Calculated properties

Q: What does SevenNet-l3i5 (machine-learned potential) give for rhombohedral Co5PdFe2 (R3m, #160)?
A: The shear modulus (Hill average) is 64.01 GPa, the Young's modulus (Hill average) is 168.1 GPa, the elastic constant C11 is 260.9 GPa, the elastic constant C12 is 75.94 GPa, the elastic constant C13 is 95.96 GPa and the elastic constant C33 is 298.2 GPa.

Q: What does GGA-PBEsol give for orthorhombic GaIn3P2Sb2 (Amm2, #38)?
A: The shear modulus (Hill average) is 26.50 GPa, the Young's modulus (Hill average) is 68.42 GPa, the Poisson's ratio (Hill average) is 0.291, the Vickers hardness (empirical estimate) is 4.002 GPa, the longitudinal speed of sound in a polycrystal is 4.126 km/s and the transverse speed of sound in a polycrystal is 2.240 km/s.

Task: estimate the PET-OMat-S (machine-learned potential) result for trigonal Nb4Mo2C3 (P3m1, #156).
Answer: shear modulus (Hill average) 98.47 GPa, Young's modulus (Hill average) 258.0 GPa, elastic constant C11 404.2 GPa, elastic constant C12 126.6 GPa, elastic constant C13 144.9 GPa and elastic constant C33 393.5 GPa

Q: What does MACE-MPA-0 (machine-learned potential) give for monoclinic Ni5Ge (C2/m, #12)?
A: The shear modulus (Hill average) is 65.00 GPa, the Young's modulus (Hill average) is 175.4 GPa, the Poisson's ratio (Hill average) is 0.349, the longitudinal speed of sound in a polycrystal is 5.575 km/s, the transverse speed of sound in a polycrystal is 2.685 km/s and the elastic Debye temperature is 401.2 K.

Q: What does GGA-PBEsol give for rhombohedral NaBe2Zn2P3 (R-3m, #166) (R-3m-ordered, unlike-pair fraction 100%)?
A: The shear modulus (Hill average) is 29.47 GPa, the Young's modulus (Hill average) is 76.40 GPa, the highest zone-centre vibration of the computed cell is 555.1 cm⁻¹, the median energy of the optical transitions is 4.087 eV, the energy relative to the R-3m order with 67% unlike pairs is -14.79 meV/atom and the Poisson's ratio (Hill average) is 0.296.

Task: estimate the MACE-MPA-0 (machine-learned potential) result for tetragonal Co2PtNi9 (P4/mmm, #123).
Answer: shear modulus (Hill average) 102.6 GPa, Young's modulus (Hill average) 266.8 GPa, elastic constant C11 313.4 GPa, elastic constant C12 176.4 GPa, elastic constant C13 176.6 GPa and elastic constant C33 311.2 GPa

Task: estimate the SevenNet-l3i5 (machine-learned potential) result for tetragonal Nb5Ta4Co (P4/mmm, #123).
Answer: shear modulus (Hill average) 18.75 GPa, Young's modulus (Hill average) 54.42 GPa, elastic constant C11 236.1 GPa, elastic constant C12 159.3 GPa, elastic constant C13 159.3 GPa and elastic constant C33 236.0 GPa

Q: What does SevenNet-0 (machine-learned potential) give for cubic Li3AsO4 (P-43n, #218)?
A: The shear modulus (Hill average) is 35.08 GPa, the Young's modulus (Hill average) is 88.57 GPa, the elastic constant C11 is 120.0 GPa, the elastic constant C12 is 33.23 GPa, the elastic constant C44 is 30.41 GPa and the Poisson's ratio (Hill average) is 0.263.

Task: estimate the SevenNet-0 (machine-learned potential) result for monoclinic Li4Sn2S5O (Cm, #8).
Answer: shear modulus (Hill average) 12.82 GPa, Young's modulus (Hill average) 33.78 GPa, Poisson's ratio (Hill average) 0.317, longitudinal speed of sound in a polycrystal 3.968 km/s, transverse speed of sound in a polycrystal 2.052 km/s and elastic Debye temperature 251.7 K

Task: estimate the GGA-PBEsol result for Ga4NPAs2 (P-4m2).
Answer: shear modulus (Hill average) 49.41 GPa, Young's modulus (Hill average) 124.9 GPa, elastic constant C11 163.1 GPa, elastic constant C12 43.46 GPa, elastic constant C13 63.61 GPa and elastic constant C33 128.5 GPa

Q: What does r²SCAN give for InGa2BP4 (R3m)?
A: The shear modulus (Hill average) is 51.28 GPa, the Young's modulus (Hill average) is 129.0 GPa, the elastic constant C11 is 150.0 GPa, the elastic constant C12 is 54.91 GPa and the elastic constant C13 is 45.23 GPa.

Q: What does PET-MAD-S 1.6+D3(BJ) (machine-learned potential) give for rhombohedral In2Al5Sb6As (R3m, #160)?
A: The shear modulus (Hill average) is 25.12 GPa, the Young's modulus (Hill average) is 64.86 GPa, the elastic constant C11 is 88.75 GPa, the elastic constant C12 is 34.61 GPa, the elastic constant C13 is 29.19 GPa and the elastic constant C33 is 101.5 GPa.

Task: estimate the MACE-MPA-0 (machine-learned potential) result for tetragonal Sc4CoCu3 (P4/mmm, #123).
Answer: shear modulus (Hill average) 42.86 GPa, Young's modulus (Hill average) 110.3 GPa, elastic constant C11 144.1 GPa, elastic constant C12 55.73 GPa, elastic constant C13 59.75 GPa and elastic constant C33 139.6 GPa

Task: estimate the PET-OMat-S (machine-learned potential) result for trigonal LiSmAu2P2 (P-3m1, #164).
Answer: shear modulus (Hill average) 20.37 GPa, Young's modulus (Hill average) 55.27 GPa, elastic constant C11 172.9 GPa, elastic constant C12 69.21 GPa, elastic constant C13 27.57 GPa and elastic constant C33 66.85 GPa

Task: estimate the MACE-MPA-0 (machine-learned potential) result for tetragonal CrMnAl (I4mm, #107).
Answer: shear modulus (Hill average) 98.91 GPa, Young's modulus (Hill average) 243.4 GPa, elastic constant C11 267.8 GPa, elastic constant C12 91.48 GPa, elastic constant C13 95.91 GPa and elastic constant C33 251.4 GPa

Task: estimate the PET-MAD-S 1.6 (machine-learned potential) result for triclinic Rb2GeBr3Cl2I (P1, #1).
Answer: shear modulus (Hill average) 4.94 GPa, Young's modulus (Hill average) 13.14 GPa, highest zone-centre vibration of the computed cell 286.6 cm⁻¹, energy relative to the Cm order with 60% unlike pairs -0.979 meV/atom, Poisson's ratio (Hill average) 0.331 and longitudinal speed of sound in a polycrystal 2.257 km/s

Task: estimate the BEEF-vdW result for trigonal InGa3P3Sb (P3m1, #156).
Answer: shear modulus (Hill average) 34.43 GPa, Young's modulus (Hill average) 86.29 GPa, elastic constant C11 105.8 GPa, elastic constant C12 40.45 GPa, elastic constant C13 25.06 GPa and elastic constant C33 131.8 GPa

Q: What does SevenNet-l3i5 (machine-learned potential) give for rhombohedral LiCuPb2Cl6 (R3, #146)?
A: The shear modulus (Hill average) is 6.46 GPa, the Young's modulus (Hill average) is 17.35 GPa, the elastic constant C11 is 33.44 GPa, the elastic constant C12 is 21.42 GPa, the elastic constant C13 is 11.94 GPa and the elastic constant C33 is 19.72 GPa.

Q: What does PET-OMAD-S (machine-learned potential) give for trigonal LiRhSe2 (P-3m1, #164)?
A: The shear modulus (Hill average) is 30.39 GPa, the Young's modulus (Hill average) is 77.95 GPa, the elastic constant C11 is 133.5 GPa, the elastic constant C12 is 51.53 GPa, the elastic constant C13 is 37.54 GPa and the elastic constant C33 is 62.39 GPa.

In experiments on PbSe (Fm-3m), the Young's modulus is 65.2 GPa (300 K, ultrasonic pulse-echo) and the Poisson's ratio is 0.291 (isotropic average of measured elastic constants). In experiments on PbSe (clausthalite, Fm-3m), the shear modulus is 25.9 GPa.
Task: estimate the r2SCAN+rVV10 result for tetragonal PbSe (I4/mmm, #139).
Answer: shear modulus (Hill average) 30.14 GPa, Young's modulus (Hill average) 76.27 GPa and Poisson's ratio (Hill average) 0.265

Q: What does SevenNet-0 (machine-learned potential) give for monoclinic Si2Ge3C (Cm, #8) (remark: doubtful: it relaxed to a cell whose proportions differ from the given one's by over 8%)?
A: The shear modulus (Hill average) is 30.22 GPa, the Young's modulus (Hill average) is 81.35 GPa, the Poisson's ratio (Hill average) is 0.346, the Vickers hardness (empirical estimate) is 4.563 GPa, the longitudinal speed of sound in a polycrystal is 5.281 km/s and the transverse speed of sound in a polycrystal is 2.561 km/s.

Task: estimate the MACE-MPA-0 (machine-learned potential) result for trigonal Pt4Au2Se3S3 (P3m1, #156).
Answer: shear modulus (Hill average) 11.21 GPa, Young's modulus (Hill average) 31.99 GPa, elastic constant C11 133.2 GPa, elastic constant C12 65.89 GPa, elastic constant C13 55.09 GPa and elastic constant C33 75.61 GPa

Task: estimate the MACE-MPA-0 (machine-learned potential) result for rhombohedral Ga6BAs7 (R3m, #160).
Answer: shear modulus (Hill average) 35.40 GPa, Young's modulus (Hill average) 90.81 GPa, elastic constant C11 122.6 GPa, elastic constant C12 48.12 GPa, elastic constant C13 37.38 GPa and elastic constant C33 136.1 GPa

Q: What does r²SCAN give for RuAl2 (Fddd)?
A: The shear modulus (Hill average) is 114.9 GPa, the Young's modulus (Hill average) is 285.3 GPa, the Poisson's ratio (Hill average) is 0.241, the longitudinal speed of sound in a polycrystal is 7.348 km/s and the transverse speed of sound in a polycrystal is 4.290 km/s.

Task: estimate the SevenNet-l3i5 (machine-learned potential) result for Ca2ZnIn2 (C2/m).
Answer: shear modulus (Hill average) 12.50 GPa, Young's modulus (Hill average) 33.93 GPa, Poisson's ratio (Hill average) 0.358, longitudinal speed of sound in a polycrystal 3.512 km/s, transverse speed of sound in a polycrystal 1.653 km/s and elastic Debye temperature 184.1 K

Task: estimate the DFT-LDA result for cubic Ba2SrMoO6 (Fm-3m, #225).
Answer: shear modulus (Hill average) 44.14 GPa, Young's modulus (Hill average) 118.5 GPa, elastic constant C11 260.5 GPa, elastic constant C12 57.57 GPa and elastic constant C44 23.32 GPa

Task: estimate the PET-OMat-S (machine-learned potential) result for SrPt2O6 (P-31m).
Answer: shear modulus (Hill average) 34.11 GPa, Young's modulus (Hill average) 90.79 GPa, elastic constant C11 173.0 GPa, elastic constant C12 100.4 GPa, elastic constant C13 60.80 GPa and elastic constant C33 88.99 GPa

Q: What does GGA-PBEsol give for Zn3Hg5Se4Te4 (P3m1) (Cm order with 50% unlike pairs)?
A: The shear modulus (Hill average) is 16.39 GPa, the Young's modulus (Hill average) is 44.24 GPa, the energy relative to the Cm order with 58% unlike pairs is -7.943 meV/atom, the Poisson's ratio (Hill average) is 0.350, the longitudinal speed of sound in a polycrystal is 3.139 km/s and the transverse speed of sound in a polycrystal is 1.509 km/s.

Q: What does PET-OMAD-S (machine-learned potential) give for VCuAl (P4/nmm)?
A: The shear modulus (Hill average) is 55.74 GPa, the Young's modulus (Hill average) is 147.2 GPa, the elastic constant C11 is 171.4 GPa, the elastic constant C12 is 139.9 GPa, the elastic constant C13 is 97.05 GPa and the elastic constant C33 is 221.4 GPa.

Q: What does MACE-MPA-0 (machine-learned potential) give for tetragonal FeCo2Pt (P4/mmm, #123)?
A: The shear modulus (Hill average) is 94.22 GPa, the Young's modulus (Hill average) is 244.6 GPa, the elastic constant C11 is 274.4 GPa, the elastic constant C12 is 161.4 GPa, the elastic constant C13 is 160.8 GPa and the elastic constant C33 is 304.1 GPa.

As measured, SrCl2 (fluorite, Fm-3m) has a shear modulus of 14.69 GPa (300 K, Hill average from single-crystal constants, resonance).
Task: estimate the PET-OMat-S+D3(BJ) (machine-learned potential) result for rhombohedral SrCl2 (R-3m, #166).
Answer: shear modulus (Hill average) 15.05 GPa, Young's modulus (Hill average) 36.70 GPa, elastic constant C11 41.24 GPa, elastic constant C12 14.01 GPa, elastic constant C13 14.67 GPa and elastic constant C33 29.30 GPa

Q: What does PET-OMat-S (machine-learned potential) give for trigonal Ni4In3Sn2Sb (P3m1, #156)?
A: The shear modulus (Hill average) is 28.57 GPa, the Young's modulus (Hill average) is 77.11 GPa, the elastic constant C11 is 114.1 GPa, the elastic constant C12 is 75.82 GPa, the elastic constant C13 is 69.32 GPa and the elastic constant C33 is 112.2 GPa.